First-principles data

1. manganese aluminum boride MAB phase (space group Cmmm, orthorhombic), (001) in-plane biaxial strain of +2.4%: DFT (r2SCAN) cell volume per atom 9.3 Å³ per atom [measured: unstrained Mn2AlB2 (Cmmm): volume = 9.35 Å³/atom (diffraction)]
2. BaPbTe2 (barium lead telluride) (space group P4/mmm, tetragonal): vdW-DF-C09 calculated electronic band gap 1.03 eV
3. Sb6MoO12 (space group R-3, rhombohedral): DFT (r2SCAN) Voigt–Reuss–Hill shear modulus 13.40 GPa, Hill-averaged Young's modulus 33.67 GPa, elastic constant C11 34.07 GPa, elastic constant C12 13.68 GPa, elastic constant C13 8.11 GPa
4. PbZnSSe (space group P63mc, hexagonal): DFT (r2SCAN) CBM effective mass 0.42 mₑ
5. HfV2C2 (space group C2/m), Immm order: v2-sregTM DOS near E_F (about ±0.4 eV) 0.380 states/eV per atom
6. CrSnS2 (chromium tin sulfide) (space group R-3m, rhombohedral), up-up-down spin configuration: PBEsol+SOC magnetic moment per atom 0.24 Bohr magnetons per atom
7. YSc2S3 (space group P-3m1): DFT (r2SCAN) formation energy -2.16 eV per atom
8. Cr-Pt-Ni compound CrPt2Ni (space group I-4m2, tetragonal): DFT (PBEsol) cell length a 3.713 Å, c-axis lattice parameter 7.657 Å, calculated density 15.76 g/cm3, average nearest-neighbor distance 2.625 Å
9. VAs2 (space group I4/mmm): DFT (r2SCAN) cell volume per atom 15.2 Å³ per atom
10. W-Ir compound WIr (space group Cmmm, orthorhombic), +3% [001]/[100] shear strain: DFT-LDA DOS near E_F (about ±0.2 eV) 0.737 states/eV per atom, average Fermi velocity 4.095 10⁵ m/s
11. Ge2Te3 (space group P-31m, trigonal), +1% uniaxial deformation along [0001]: r2SCAN+rVV10 calculated electronic band gap 0.00 eV
12. Ti5Rh3 (space group Im-3m): HSE12s calculated electronic band gap 0.00 eV